Computed values

Calculations on Br5 Ni1 Rb2 (space group I4mm, No. 107) with DFT (LDA) yield a total magnetic moment per atom of 0.1 μB/atom. Calculations on Cd4 Pb2 Se3 Te3 (space group Cm, No. 8) (P = 4.5 GPa) with PBEsol+D3(BJ) yield a CBM effective mass of 0.28 mₑ. With HSE06+D3, we obtain for C2 N2 Zn1 (space group I-42d, No. 122) (P = 4 GPa) a calculated bandgap energy of 6.7 eV. With DFT (LDA), we obtain for F5 Pb2 Tl1 (space group I4/mmm, No. 139) an elastic stiffness c13 of 15.07 GPa, an elastic stiffness c33 of 46.83 GPa, an elastic stiffness c44 of 6.22 GPa and a ν$_{H}$ of 0.351. With BEEF-vdW, we obtain for Co1 Ni1 Pd2 Sb8 (space group P-1, No. 2) an electronic DOS in a window of about ±0.4 eV centered on the Fermi energy of 0.470 states/eV per atom. Calculations on Co2Pt (space group C2/m) (spins parallel) with DFT (LDA) yield a volume of 12 Å³ per atom. Calculations on Hg5S3Se2 (space group Cm) (+0.8% uniaxial strain along [010]) with DFT-r2SCAN yield a volume of 28 Å³ per atom. With r2SCAN+D3(BJ), we obtain for Ba5 Hg1 (space group C2/m, No. 12) an electronic DOS in a window of about ±0.2 eV centered on the Fermi energy of 1.156 states/eV per atom. Calculations on CO2 (space group Pnma) (at 2 GPa) with r2SCAN+D4 yield a volume of 12 Å³ per atom. In experiments on CO2 (Pa-3) at ambient pressure, the volume is 14.82 Å³/atom (150 K, diffraction). With DFT-PBEsol, we obtain for Pd1 Te5 (space group C2/m, No. 12) ((001) in-plane biaxial strain of +1%) (remark: doubtful: it relaxed to a cell whose proportions differ from the given one's by over 8%) a reflectivity R(λ = 589 nm) of 79.78 %, an index of refraction at 589 nm of 1.851, an extinction coefficient κ (λ = 589 nm) of 5.337, an index of refraction at 193 nm of 1.649 and an extinction coefficient κ (λ = 193 nm) of 1.604. Calculations on Sc5 Si1 Te4 (space group I4/m, No. 87) ((001) in-plane biaxial strain of +3%) with DFT-HSE06 yield a calculated bandgap energy of 0.0 eV. Calculations on C4 Hf1 P1 Zr7 (space group R3m, No. 160) with MS-PBEl yield an enthalpy of formation of -0.9 eV/atom. Calculations on C$_{4}$H$_{10}$S (space group P1, No. 1) with HSE06+D3(BJ) yield a CBM effective mass of 0.98 mₑ. With DFT-HSE06, we obtain for chalcopyrite ZnSnAs$_{2}$ (space group I-42d, No. 122) ((001) in-plane biaxial strain of +1.5%) a volume of 26 Å³ per atom. Experimentally, unstrained ZnSnAs2 (I-42d) has a volume of 25.04 Å³/atom (diffraction). Calculations on Cu2MnSbS4 (space group Fmm2) (spins parallel) with DFT-PBEsol yield a volume of 20 Å³ per atom. With DFT-PBEsol, we obtain for Ga5N2P2As (space group Imm2) (-2% uniaxial strain along [010]) an energy relative to the unstrained structure of 3.500 meV atom⁻¹ and a uniaxial stress (tension positive) of -3.380 GPa. Calculations on Ni5 Ru4 (space group I4/mmm, No. 139) with DFT (LDA) yield a calculated bandgap energy of 0.0 eV. Calculations on cubic Laves phase ScNi$_{2}$ with HSEsol yield a calculated bandgap energy of 0.0 eV. With DFT-r2SCAN, we obtain for Co3 Fe2 Pd4 (space group C2/m, No. 12) an electronic DOS in a window of about ±0.2 eV centered on the Fermi energy of 0.528 states/eV per atom, a spin polarisation near the Fermi level of -60.72 % and a maximum local spin moment of 3.308 Bohr magnetons. Calculations on Br1 Po1 Sb1 (space group P3m1, No. 156) with HSE06+D3(BJ) yield a volume of 32 Å³ per atom. With DFT-r2SCAN, we obtain for Ge4 Hf1 Pt6 (space group P-6m2, No. 187) a calculated bandgap energy of 0.0 eV. Calculations on Fe1 Ru2 Ti3 (space group P4/mmm, No. 123) (P = 3 GPa) with MACE-MPA-0 (machine-learned potential) yield a volume of 14 Å³ per atom. With DFT-HSE06, we obtain for F6 I1 Tl1 (space group R-3m, No. 166) a calculated direct band gap of 4.827 eV. Calculations on Ag2 Cd1 Ga2 S8 Zn3 (space group P1, No. 1) with DFT-r2SCAN yield a longest Cd–neighbour distance in the first coordination sphere of 2.541 angstrom. Calculations on Ga4 Mo1 Ta1 V1 (space group I-4m2, No. 119) with DFT-PBEsol (remark: doubtful: the average over energy may be far from the value at the Fermi level itself, and can even change the other way) yield an electronic DOS in a window of about ±0.2 eV centered on the Fermi energy of 0.669 states/eV per atom. With DFT-PBEsol, we obtain for Ba1 Br6 La1 Na1 (space group P3, No. 143) ((0001) in-plane biaxial strain of -1%) a volume of 29 Å³ per atom. With r2SCAN-L, we obtain for K4 O5 W1 (space group I4, No. 79) ((110) in-plane biaxial strain of +1%) a CBM effective mass of 0.73 mₑ. With DFT-HSE06, we obtain for Li2 Pb1 S2 Se2 Sn1 (space group P-42m, No. 111) (ordered P2 structure with 67% unlike-atom pairs) a volume of 24 Å³ per atom. With DFT-HSE06, we obtain for Co2 Cu7 (space group P-31m, No. 162) a volume of 12 Å³ per atom. With DFT-PBEsol, we obtain for Au1 Cu1 Ge2 La1 (space group I-4m2, No. 119) an electronic DOS in a window of about ±0.2 eV centered on the Fermi energy of 0.267 states/eV per atom, a Voigt–Reuss–Hill shear modulus of 42.05 GPa, a modulus of elasticity (Hill average) of 111.5 GPa, an elastic stiffness c11 of 174.2 GPa, an elastic stiffness c12 of 54.09 GPa and an elastic stiffness c13 of 82.74 GPa. Calculations on Li1 Rh1 Sb1 Sc1 (space group F-43m, No. 216) with DFT-r2SCAN yield a CBM effective mass of 0.48 mₑ. With DFT-r2SCAN, we obtain for Al1 Ca1 Ge1 (space group P-6m2, No. 187) a volume of 23 Å³ per atom.